Computed values

B2CoO7Sr2 (No. 113) / r²SCAN / volume 11.8 Å^3/atom
Cr4GeS8 (No. 216) / r²SCAN / volume 18.9 Å^3/atom
K2SnBr6 (P21/c) / r²SCAN+rVV10 / volume 32.0 Å^3/atom
Ga2Pd (No. 225) / r²SCAN / volume 17.3 Å^3/atom
KLa2Te2 (No. 129) / r²SCAN / volume 42.8 Å^3/atom
EuMgF4 (Cmc21) / r²SCAN+rVV10 / volume 13.1 Å^3/atom
CuF4Mn (No. 109) / r²SCAN+U / volume 12.5 Å^3/atom
FeO4V (No. 20) / r²SCAN+U / volume 20.9 Å^3/atom; vs experiment: FeO4V (Cmcm): volume = 11.86 Å³/atom (diffraction)
Pt2ScTa5 (No. 115) / PBE / volume 17.6 Å^3/atom
NaCrCl3 (C2221) / r²SCAN+U+rVV10 / volume 23.4 Å^3/atom
F2Fe (No. 10) / r²SCAN+U / volume 12.3 Å^3/atom; vs experiment: F2Fe (P42/mnm): volume = 12.16 Å³/atom (diffraction)
A15 SbTi3 / PBEsol / volume 17.1 Å^3/atom; vs experiment: volume = 17.76 Å³/atom (diffraction)
CoPd (No. 123) / r²SCAN / volume 13.1 Å^3/atom
BO3Y (No. 14) / PBE / volume 10.8 Å^3/atom; vs experiment: BO3Y (Cmcm): volume = 10.89 Å³/atom (diffraction)
Mg3P2SnTe2 (No. 115) / r²SCAN / volume 28.9 Å^3/atom
V2O5 (I213) / r²SCAN / volume 29.1 Å^3/atom; vs experiment: V2O5 (Pmmn): volume = 12.65 Å³/atom (diffraction)
Ca2YF7 (C2/c) / PBEsol / volume 12.6 Å^3/atom
AuEr2 (No. 62) / r²SCAN / volume 25.1 Å^3/atom
CCo2SnY2 (No. 71) / r²SCAN / volume 18.1 Å^3/atom
WICl2 (Cmcm) / r²SCAN+U+rVV10 / volume 31.1 Å^3/atom
Al3OsSc3Si2 (No. 189) / r²SCAN / volume 17.1 Å^3/atom
As4S (Cmcm) / r²SCAN / volume 27.6 Å^3/atom
CsS3Ta (No. 33) / r²SCAN+rVV10 / volume 27.8 Å^3/atom
KSiBO4 (C2) / HSE06 / volume 12.1 Å^3/atom
Mg7Na6 (No. 191), NM calculation / r²SCAN / volume 29.4 Å^3/atom
CuTiW2 (No. 129) / PBE / volume 15.2 Å^3/atom
Zr6Fe14Co8Zn (F-43m) / r²SCAN / volume 13.8 Å^3/atom
NdPtSn (No. 189) / PBE / volume 23.4 Å^3/atom
BaCF2MnO3 (No. 176) / r²SCAN+rVV10 / volume 12.6 Å^3/atom; vs experiment: volume = 12.95 Å³/atom (diffraction)
MnNNi3 (No. 221) / r²SCAN / volume 10.6 Å^3/atom
AsMn4S3Tl (No. 38) / r²SCAN / volume 25.0 Å^3/atom
Mo4BP3 (Cmcm) / r²SCAN / volume 13.4 Å^3/atom